| compound | symmetry | case | method | remark | result | observed |
|---|---|---|---|---|---|---|
| tetragonal MnCo4B2Si | I4/mcm | - | DFT (PBE) | - | maximum local spin moment 2.510 Bohr magnetons | - |
| SiO2 | P213 | +1.2% uniaxial strain along [110] | BKS (force field) | - | strain energy 0.429 meV per atom; uniaxial stress (tension positive) 0.860 GPa | - |
| rhombohedral ordered Rb0.5Li0.5Ta0.5Nb0.5O3 | R3 | lattice parameters set to KLiTaNbO6 values | DFT (PBEsol) | - | nearest-neighbor distance averaged over all atoms 1.996 Å; average nearest-neighbor distance at the 12-coordinate Rb site 2.807 Å | - |
| ordered Sn0.5Ge0.5S0.75Te0.25 | - | freestanding sheet | rev-vdW-DF2 | - | heat of formation -0.29 eV per atom | - |
| hexagonal LaYH6O6 | P-6 | - | DFT (PBE) | - | average electron effective mass 0.52 m0 | - |
| Ga2B2N3P | Pmm2 | at 2 GPa | GLLB-SC | - | hole effective mass (harmonic mean over directions) 1.307 m0 | - |
| cubic KMnF3 | - | ferromagnetic order | DFT (r2SCAN) | - | maximum local spin moment 4.623 Bohr magnetons | KMnF3 (perovskite, Pm-3m): ordered moment 5.1 μB (for Mn, neutron diffraction) |
| rhombohedral Lu5Mn6Co13 | R-3m | - | DFT (PBE) | - | magnetic moment per atom 0.99 μB/atom | - |
| orthorhombic CaZrPb2Si2 | Imm2 | - | PET-OMat-S (machine-learned potential) | - | lowest zone-centre optic mode frequency (negative when imaginary) -31.38 1/cm | - |
| tetragonal Ca2WTeO8 | I-4 | - | DFT (PBEsol) | - | average electron effective mass 1.13 m0 | - |
| Sb2SeTe2 | - | sheet, +1.6% biaxial strain in its plane | HSE06@PBE | doubtful | EA 4.10 eV | - |
| monoclinic SrMgZnN2 | P2/c | - | DFT (PBE) | - | average electron effective mass 0.15 m0 | - |
| tetragonal ordered Hf0.5Zr0.5GeO4 | I-4 | - | SevenNet-0 (machine-learned potential) | - | lowest zone-centre optic mode frequency (negative when imaginary) 128.4 1/cm | - |
| trigonal LaLuO3 | P3m1 | - | WC | - | calculated E_gap 4.01 eV | LaLuO3 (Pnma): optical gap 5.6 eV (at an unstated temperature, on a single crystal) |
| AuCl | I41/amd | - | MACE-MPA-0 (machine-learned potential) | without LO-TO splitting | highest-frequency Γ mode without LO–TO splitting 339 1/cm | - |
| trigonal ordered Cd0.5Zn0.5Se | P3m1 | - | DFT (PBEsol) | - | elastic constant C33 105.8 GPa; elastic constant C44 16.78 GPa | - |
| rhombohedral RuIr | R-3m | - | DFT (PBE) | - | volume per atom 14.1 A^3/atom | - |
| Pb3ZrTi2O9 | Pm | -0.5% uniaxial strain along [010] | hybrid DFT (HSE06) | - | calculated E_gap 3.32 eV | - |
| Ti2Sn | P63/mmc | - | DFT (PBEsol) | - | a 4.692 Å; lattice parameter c 5.568 Å; mass density 6.708 g/cm3; nearest-neighbor distance averaged over all atoms 2.734 Å | a = 4.65 Å (hP6) |
| In3PAs2 | P3m1 | - | DFT (r2SCAN) | doubtful: it includes the strain energy of another functional's geometry | heat of formation -0.38 eV per atom | - |
| monoclinic ordered Hf0.25Zr0.5Ti0.25N | Cm | - | SevenNet-l3i5 (machine-learned potential) | - | S-wave velocity of the polycrystalline material 3.933 km/s; Debye characteristic temperature from elastic data 577.4 K | - |
| rhombohedral KYF4 | R-3m | - | DFT (PBEsol) | without LO-TO splitting | highest-frequency Γ mode without LO–TO splitting 450 1/cm | - |
| tetragonal La3Sc3In2C2 | P-4m2 | - | PET-MAD-S 1.6 (machine-learned potential) | - | heat of formation -0.54 eV per atom | - |
| monoclinic TaVO5 | Pm | - | DFT (PBE) | doubtful: it includes the strain energy of another functional's geometry | heat of formation -2.41 eV per atom | - |